Computed values

- Ru2VO6 [P-42_1m, no. 113]: r²SCAN+U ΔH_f -1.67 eV/atom
- Cu2OCl2 [Fddd, no. 70]: r²SCAN+U volume per atom 17.6 Å³ per atom; vs experiment: volume 17.32 Å³/atom (293 K, diffraction)